Task: estimate the optB86b-vdW result for KZnSb (space group P63/mmc).
Answer: net magnetic moment μ 0.0 μB/atom

Task: estimate the r2SCAN+U result for Ar2SrMoF6 (space group Fm-3m).
Answer: mass density 3.60 g/cm3 and energy above the lowest-energy combination of other phases 6 meV atom⁻¹

Q: What does r2SCAN+U+rVV10 give for RbVMoF6 (space group Pmmm)?
A: The largest site-resolved magnetic moment is 2.27 Bohr magnetons, the saturation magnetic polarisation Js is 0.00 T and the energy advantage of parallel spin alignment over the best alternative arrangement is -61 meV per magnetic atom.

Task: estimate the r2SCAN+U result for Cs5Co2O6(O2) (space group C2/m).
Answer: mass density 4.48 g/cm3 and energy above the lowest-energy combination of other phases 62 meV atom⁻¹

Task: estimate the r2SCAN result for Na5Cu4O9 (space group C2/m).
Answer: E_form -1.1 eV/atom

Task: estimate the PBEsol+U+V result for LiNi2FeO4 (space group P4/mmm) (element: Fe).
Answer: average Hubbard interaction ⟨U⟩ by the linear-response (LR) method 5.91 eV, average metal–ligand intersite Hubbard V from linear response 0.85 eV and d-orbital contribution to the valence band maximum from PBEsol+U+V 11 %

Task: estimate the PBE result for NiTi3S6 (space group R-3).
Answer: atomic volume 17 Å3/atom
Experiment gives it a volume of 16.95 Å³/atom (diffraction).

Task: estimate the r2SCAN result for Pr2Tc3O9 (space group P-3c1).
Answer: E_form -2.4 eV/atom

Q: What does HSE06 give for Fe3CrO6 (space group R32)?
A: The theoretical smallest valence-to-conduction band separation at the same k-point is 3.36 eV, the mass density is 5.27 g/cm3 and the energy above the lowest-energy combination of other phases is 12 meV atom⁻¹.

Q: What does PBE give for CaRu2Si2 (space group I4/mmm)?
A: The atomic volume is 17 Å3/atom.

Q: What does r2SCAN give for Mn5Ge2Si (space group Cmcm)?
A: The mass density is 6.90 g/cm3, the energy above the lowest-energy combination of other phases is 4 meV atom⁻¹, the cohesive energy (E_coh) is 3.82 eV/atom and the density of states at the Fermi level is 0.38 per eV per atom.

Q: What does HSE06 give for TlS (space group P6_3/mmc)?
A: The theoretical band gap is 1.1 eV.
Measurements on TlS (I4/mcm) find a band gap of 1.1 eV (single crystal).

Q: What does r2SCAN give for MgAuP (space group Pnma)?
A: The E_form is -0.4 eV/atom.

Q: What does GW (G0W0@HSE06) give for Cs2PbO3 (space group Cmcm)?
A: The theoretical band gap is 3.8 eV.

Task: estimate the r2SCAN result for Cs2NaLaSb2 (space group Ibam).
Answer: atomic volume 45 Å3/atom

Task: estimate the r2SCAN+rVV10 result for Ba2CuO3 (space group Immm).
Answer: atomic volume 17 Å3/atom